DFT results

Q: What does DFT (PBEsol) give for HfFeRhIn in F-43m?
A: The calculated energy gap is 0.00 eV.

Task: estimate the HSE06 hybrid DFT result for Ba2SrY3Ag3Sn3 in Imm2 (-1% biaxial strain in the (100) plane).
Answer: calculated energy gap 0.00 eV

Q: What does HLE17 give for SrCaZnP2 in Cmc21 (-2% biaxial strain in the (001) plane)?
A: The calculated energy gap is 1.53 eV.

Q: What does r2SCAN meta-GGA give for Sr4MgZn3Ge4 in C2/c?
A: The calculated energy gap is 0.00 eV.

Q: What does DFT (PBEsol) give for Pt3FePdNi3 in P4mm?
A: The calculated energy gap is 0.00 eV.

Task: estimate the DFT (PBEsol) result for InCuSb in F-43m.
Answer: calculated energy gap 0.00 eV

Task: estimate the HSE06 hybrid DFT result for Cs3Ag2I in P4/mmm (-1.5% uniaxial strain along [100]).
Answer: calculated energy gap 0.43 eV

Q: What does r2SCANh give for Zn6S2Te3Se in P1?
A: The calculated energy gap is 2.22 eV.

Task: estimate the DFT (PBEsol) result for Sc2Y2GaP5 in R-3m.
Answer: calculated energy gap 0.00 eV

Q: What does r2SCAN meta-GGA give for MgLi2SiTe4 in I-42m?
A: The calculated energy gap is 1.79 eV.

Task: estimate the DFT-LDA result for AuSb2 (gold diantimonide) in Fm-3m.
Answer: calculated energy gap 0.00 eV
When AuSb2 (Pa-3) is measured, the band gap is 0 eV (a metal, no gap).

Q: What does r2SCAN meta-GGA give for Au4CuBi4 in I-42m (at 4 GPa)?
A: The calculated energy gap is 0.00 eV.

Q: What does r2SCAN meta-GGA give for MgCd2Zn2O5 in P1 (-1% biaxial strain in the (001) plane)?
A: The calculated energy gap is 0.87 eV.

Q: What does HSE06 hybrid DFT give for Ni10HgAu in C2/m (+2.25% shear strain between [010] and [100])?
A: The calculated energy gap is 0.00 eV.

Q: What does rMS-RPBEl give for VGe2 (vanadium digermanide) in Fddd?
A: The calculated energy gap is 0.00 eV.

Q: What does HSE06 hybrid DFT give for Bi2O2Se in I4/mmm (-2.4% uniaxial strain along [100], other dimensions held)?
A: The calculated energy gap is 1.21 eV.

Q: What does HSE06 hybrid DFT give for Sc2MnTiO6 in R3?
A: The calculated energy gap is 3.38 eV.

Task: estimate the HSE06 hybrid DFT result for Ba5Se2S2Te in Immm.
Answer: calculated energy gap 2.63 eV

Task: estimate the DFT-LDA result for Pt7Pb in Fm-3m (on the lattice of Pt7Ge).
Answer: calculated energy gap 0.00 eV

Task: estimate the AM05 result for Nb2Ru3Mo4 in P-3m1.
Answer: calculated energy gap 0.00 eV

Task: estimate the HSE12s result for Cs2CdPH in P21/m.
Answer: calculated energy gap 2.18 eV

Task: estimate the HISS result for MoReGaC in P-3m1 (on the lattice of MoMnGaC).
Answer: calculated energy gap 0.00 eV

Task: estimate the HSE06 hybrid DFT result for Co15AgSn4 in P4/mmm.
Answer: calculated energy gap 0.00 eV

Task: estimate the HSE06 hybrid DFT result for WAlO4 in C2/m (+1.2% biaxial strain in the (001) plane).
Answer: calculated energy gap 2.32 eV

Q: What does HISS give for C12H4N2O2 in P-1?
A: The calculated energy gap is 1.09 eV.

Q: What does r2SCAN meta-GGA give for Mg2CoCu3O6 in Pm (spins parallel)?
A: The calculated energy gap is 0.00 eV.

Task: estimate the PBEsol+DMFT result for LiLa2RuO6 in C2/m.
Answer: calculated energy gap 1.09 eV

Q: What does HSE06 hybrid DFT give for Cu2OCl2 in Fddd?
A: The calculated energy gap is 0.00 eV.

Task: estimate the r2SCAN meta-GGA result for CsVCl6 in F-43m.
Answer: calculated energy gap 1.12 eV

Task: estimate the BLYP result for InGaS3 in P61 (at 3 GPa).
Answer: calculated energy gap 2.36 eV
When InGaS3 (P61) at ambient pressure is measured, the band gap is 2.73 eV (imaging spectroscopic ellipsometry).

Task: estimate the GFN1-xTB (tight binding) result for SnSi4C3Ge2 in Imm2 (-1% biaxial strain in the (100) plane).
Answer: calculated energy gap 0.00 eV

Q: What does r2SCAN meta-GGA give for AmOCl (americium oxychloride) in P4/nmm (+0.75% uniaxial strain along [110]) (remark: doubtful)?
A: The calculated energy gap is 0.00 eV.